[DFT-PBEsol] Lu2ZnGe2 (Immm): DOS within ~0.2 eV of EF = 0.659 states/eV per atom, shear modulus (VRH average) = 48.03 GPa, Hill Young's modulus EH = 122.0 GPa, VRH Poisson's ratio = 0.270, longitudinal wave velocity of the polycrystalline aggregate = 3.982 km s⁻¹, aggregate shear-wave velocity VS = 2.234 km s⁻¹
[PBEsol+SOC] BaCoC2O6 (R-3m, no. 166): DOS within ~0.2 eV of EF = 0.448 states/eV per atom, maximum local spin moment = 2.580 Bohr magnetons, largest orbital moment magnitude on any atom = 0.406 Bohr magnetons
[r²SCAN-L] hydrogen chloride (HCl) (Fm-3m, no. 225), pressurized to 1.5 GPa: DOS within ~0.2 eV of EF = 0.313 states/eV per atom, avg. Fermi velocity vF = 2.884 10⁵ m/s
[DFT-r2SCAN] LiYbAg2Sb2 (P-3m1), +1.5% biaxial strain in the (0001) plane (remark: doubtful: the average over energy may be far from the value at the Fermi level itself, and can even change the other way): DOS within ~0.2 eV of EF = 1.077 states/eV per atom
[OFR2] Y2Pd3ZnSi4 (P-4m2, no. 115), -2% isotropic strain within the (001) plane: DOS within ~0.2 eV of EF = 0.302 states/eV per atom, avg. in-plane stress (+ = tension) = -1.461 GPa
[DFT-r2SCAN] YScMg6 (P4/mmm, no. 123): DOS within ~0.2 eV of EF = 0.855 states/eV per atom
[DFT-PBEsol] Ta2NbRu3 (P4/mmm, no. 123), pressurized to 20 GPa: DOS within ~0.2 eV of EF = 0.815 states/eV per atom
[WC] iron distannide (FeSn2) (I4/mcm, no. 140), -0.8% isotropic strain within the (001) plane: DOS within ~0.2 eV of EF = 0.525 states/eV per atom, spin polarisation of the electronic states near the Fermi level = -23.61 %, maximum local spin moment = 1.604 Bohr magnetons, energy difference ΔE with respect to the unstrained lattice = 1.523 meV/atom, avg. in-plane stress (+ = tension) = -1.674 GPa [experimental value: unstrained FeSn2 (I4/mcm): ordered moment = 1.7 μB (for Fe, at 5 K)]